First-principles data

According to PBE+D3(BJ), BeBrCl [#46] (-2% [001] uniaxial strain) (remark: doubtful) has a hole mass (harmonic mean over directions) of 3.295 m_e.

According to DFT (PBEsol), GeSi9 [I-4m2] (+1.6% uniaxial strain along [100]) has an energy relative to the unstrained cell of 2.447 meV/atom and a uniaxial stress, positive in tension of 2.419 GPa.

According to WC, hcp nickel (under an applied pressure of 4.5 GPa) has a volume of 10.3 Å³ per atom. Experiment gives Ni (Fm-3m) at ambient pressure a volume of 10.94 Å³/atom (293 K, diffraction).

At the hybrid DFT (HSE06) level, Sn2GeSiO8 [#65] ((001) plane strained biaxially by +1.5%) shows a computed smallest direct gap of 2.671 eV.